Calculated properties

## Ba3SrBi2O [Immm, No. 71]
MACE-MPA-0 (machine-learned potential) results
bulk modulus: 31 GPa

## Zr3VCN [Imm2], on the lattice of Ti3VCN
HSE06 results
electronic density of states near the Fermi level (within about 0.2 eV): 0.337 states/eV per atom

## LiNi2Sb [Fm-3m, No. 225]
HSE06 results
electronic density of states near the Fermi level (within about 0.2 eV): 0.372 states/eV per atom
avg. Fermi velocity vF: 8.379 10⁵ m/s

## La2Rh2Ag [P2/m], -1.2% biaxial strain in the (001) plane
PET-MAD-S 1.6 (machine-learned potential) results
average volume per atom: 22.9 Å3/atom

## Pt2Mo-type MoNi2, under biaxial strain of -4.5% in the (001) plane, other dimensions fixed
r²SCAN+rVV10 results
calculated VBM–CBM gap: 0.00 eV

## zinc blende CuI, pressurized to 1 GPa
LDA results
bulk modulus: 61 GPa
observed: CuI (F-43m): bulk modulus = 36.6 GPa (powder, high-pressure neutron diffraction)

## MnCu [P4/mmm, No. 123]
PBEsol results
electronic density of states near the Fermi level (within about 0.4 eV): 0.728 states/eV per atom
largest local spin magnetic moment μ_spin: 2.908 μ_B

## PtSe2 [Fd-3m]
PBEsol results
calculated Eg^dir: 0.880 eV

## TiV2MoO6 [R3, No. 146]
r²SCAN+rVV10 results
remark: doubtful
total magnetic moment per atom: 0.20 μ_B/atom

## MgCu2SnSe3Te [Cm, No. 8]
SevenNet-l3i5 (machine-learned potential) results
E_f: -0.46 eV per atom

## Au2Br3Cl [Pm], at 2 GPa
rVV10 results
average volume per atom: 26.2 Å3/atom

## Ca4PbTe5 [I4/mmm, No. 139], pressurized to 0.5 GPa
r2SCAN results
remark: without LO-TO splitting
maximum zone-center phonon frequency (no LO-TO splitting): 190 1/cm

## Al2TeSe4 [I4/m, No. 87], pressurized to 0.5 GPa
r2SCAN results
average volume per atom: 26.2 Å3/atom

## SnMoSe4 [Cm]
r²SCAN+rVV10 results
calculated VBM–CBM gap: 0.00 eV

## Fr2Li3I2Br3 [C2/m, No. 12]
r2SCAN results
ρ_calc: 4.468 g/cc
mean NN distance: 2.836 Å
lattice parameter a: 16.44 Å
cell length b: 4.655 Å
lattice parameter c: 10.38 Å
β (conventional cell): 116.0 deg

## CaPdGe [P63/mmc, No. 194]
r2SCAN results
E_f: -0.75 eV per atom

## C49 ZrSi2, pressurized to 6 GPa
r2SCAN results
average volume per atom: 16.0 Å3/atom
observed: ZrSi2 (Cmcm) at ambient pressure: volume = 16.79 Å³/atom (diffraction)

## Cu3Au-type MnNi3, +1% strain applied along the [110] axis
r2SCAN results
lowest ω_opt(Γ) (< 0 if imaginary): 210.7 1/cm

## Ti3Li [P4/mmm, No. 123]
r2SCAN results
lowest ω_opt(Γ) (< 0 if imaginary): 130.9 1/cm

## NaHSe [C2, No. 5]
r2SCAN results
remark: doubtful
hole effective mass mh* harmonically averaged over directions: 1.443 m_e

## In4SSe3Te2 [R3m, No. 160]
MS-PBEl results
remark: doubtful: it includes the strain energy of another functional's geometry
E_f: -0.35 eV per atom

## BSe [P-3m1, No. 164]
HSE06 results
calculated Eg^dir: 4.030 eV

## Sc2RhZn [Fm-3m, No. 225]
PBEsol results
remark: without LO-TO splitting
maximum zone-center phonon frequency (no LO-TO splitting): 247 1/cm

## HfIrPdIn [F-43m, No. 216]
rSCAN results
calculated VBM–CBM gap: 0.00 eV

## KLiGa2S4 [I-4, No. 82]
PET-OMAD-S (machine-learned potential) results
single-crystal elastic constant C44: 16.91 GPa
VRH Poisson's ratio: 0.329
polycrystalline longitudinal sound velocity: 4.024 km/s
vt (polycrystal): 2.031 km/s
Debye temperature (elastic): 240.2 K

## Ti6Nb2MoNi3 [Cmmm, No. 65]
r2SCAN results
electronic density of states near the Fermi level (within about 0.4 eV): 1.028 states/eV per atom
highest Γ-point phonon frequency of the simulation cell: 281.2 1/cm
ΔH_mix relative to Ti2NbNi (P4/mmm) and Ti2MoNi (P4/mmm): 10.44 meV atom⁻¹

## Cd2Hg3S3Se2 [Imm2], -1.2% biaxial strain in the (001) plane
HSE12s results
average volume per atom: 26.8 Å3/atom

## Ca8SnGeP2 [I4/mmm]
HSE06 results
polycrystalline longitudinal sound velocity: 5.245 km/s
vt (polycrystal): 3.058 km/s
Debye temperature (elastic): 325.3 K

## Cd4SSeTe2 [P-42m, No. 111], under +6.75% shear between [001] and [100]
PBEsol results
calculated Eg^dir: 0.312 eV

## Ca2Rh3As [R-3m, No. 166], (0001) in-plane biaxial strain of +1%
mBEEF results
average volume per atom: 17.7 Å3/atom

## RbZnInBr6 [P312, No. 149]
optPBE-vdW results
hole effective mass mh* harmonically averaged over directions: 1.681 m_e

## BaCaAu2P2 [C2/m]
PBEsol results
average volume per atom: 22.4 Å3/atom